First-principles data

- TiMoS2Se2 in P3m1: DFT (LDA) near-Fermi-level density of states (DOS, window half-width ≈ 0.4 eV) 0.306 states/eV per atom
- Ta2PdS6 in #12: r2SCAN+SOC near-Fermi-level density of states (DOS, window half-width ≈ 0.4 eV) 0.097 states/eV per atom
- Sc2S in #186, Cl(S), 1 in 8: r2SCAN+D3(BJ)-ATM (remark: doubtful: the average over energy may be far from the value at the Fermi level itself, and can even change the other way) near-Fermi-level density of states (DOS, window half-width ≈ 0.4 eV) 0.908 states/eV per atom
- Y2FeZnC in #123, Y(Zn)^0, 30-atom cell: GAM near-Fermi-level density of states (DOS, window half-width ≈ 0.4 eV) 0.689 states/eV per atom, DOS spin polarization near E_F -15.59 %, largest atomic spin magnetic moment 1.058 μB
- Hf2Ta2S3Se5 in Pm: rMS-RPBEl near-Fermi-level density of states (DOS, window half-width ≈ 0.4 eV) 0.342 states/eV per atom
- Pt4SSe2Te5 in P3m1, neutral Pt vacancy (site 2 of 4), 36-atom cell: r2SCAN+rVV10 (remark: doubtful: the average over energy may be far from the value at the Fermi level itself, and can even change the other way) near-Fermi-level density of states (DOS, window half-width ≈ 0.4 eV) 0.319 states/eV per atom
- In3Te4 in R-3m, Ir substituting for In (site 2 of 2), 1 in 12: r2SCAN+rVV10 near-Fermi-level density of states (DOS, window half-width ≈ 0.4 eV) 0.199 states/eV per atom
- Zr3IrGa5 in P31m, neutral Ir-on-Zr antisite, 27-atom cell: HISS near-Fermi-level density of states (DOS, window half-width ≈ 0.4 eV) 0.298 states/eV per atom
- Hf4CuP in #124: HSE12s near-Fermi-level density of states (DOS, window half-width ≈ 0.4 eV) 0.679 states/eV per atom
- Ba2Sr3InGa5 in P-6m2: HISS near-Fermi-level density of states (DOS, window half-width ≈ 0.4 eV) 0.478 states/eV per atom
- V5S8 in C2/m: optB88-vdW near-Fermi-level density of states (DOS, window half-width ≈ 0.4 eV) 0.676 states/eV per atom, DOS spin polarization near E_F 17.88 %, largest atomic spin magnetic moment 1.448 μB [expt.: ordered moment 1.5 μB (for V, neutron diffraction)]
- Hf3Mo2Pd in #65: DFT-r2SCAN near-Fermi-level density of states (DOS, window half-width ≈ 0.4 eV) 0.949 states/eV per atom
- 6R-TaSe2 in R3m, Si substituting for Se (site 3 of 4), 1 in 16: rev-vdW-DF2 near-Fermi-level density of states (DOS, window half-width ≈ 0.4 eV) 0.483 states/eV per atom
- La2RhBi4 in #115: DFT-PBEsol near-Fermi-level density of states (DOS, window half-width ≈ 0.4 eV) 0.730 states/eV per atom
- SnGe6Si in #160, Sn(i)^0, 32-atom cell: DFT-PBEsol near-Fermi-level density of states (DOS, window half-width ≈ 0.4 eV) 0.173 states/eV per atom
- ruthenium metal (Ru), Ir(Ru), 1 in 36: DFT-PBEsol near-Fermi-level density of states (DOS, window half-width ≈ 0.4 eV) 0.769 states/eV per atom
- Ba2TaRuO6 in #123: DFT (LDA) near-Fermi-level density of states (DOS, window half-width ≈ 0.4 eV) 0.287 states/eV per atom, largest atomic spin magnetic moment 0.000 μB
- WSi5C6 in #3, N(C) (next to 3 Si and 1 W), 1 in 12: DFT-PBEsol near-Fermi-level density of states (DOS, window half-width ≈ 0.4 eV) 0.415 states/eV per atom
- WMo3Cu2Al10 in #65, V(Cu)^0, 32-atom cell: DFT-PBEsol near-Fermi-level density of states (DOS, window half-width ≈ 0.4 eV) 0.201 states/eV per atom
- HfZr3CN3 in P4mm, Pb substituting for Zr (next to 6 N), 1 in 12: AM05 near-Fermi-level density of states (DOS, window half-width ≈ 0.4 eV) 0.277 states/eV per atom
- La6SnP2Se3 in #2, Te(Se) (site 1 of 2), 1 in 9: DFT-HSE06 near-Fermi-level density of states (DOS, window half-width ≈ 0.4 eV) 0.296 states/eV per atom
- Ti2Ga in Cmcm: DFT-r2SCAN near-Fermi-level density of states (DOS, window half-width ≈ 0.4 eV) 0.938 states/eV per atom
- L12 PtCu3, Be(Pt), 1 in 8: DFT-PBEsol (remark: doubtful) near-Fermi-level density of states (DOS, window half-width ≈ 0.4 eV) 0.362 states/eV per atom
- Ta4CuTe4Se4 in #119, B(i)^0, 26-atom cell: BEEF-vdW near-Fermi-level density of states (DOS, window half-width ≈ 0.4 eV) 0.405 states/eV per atom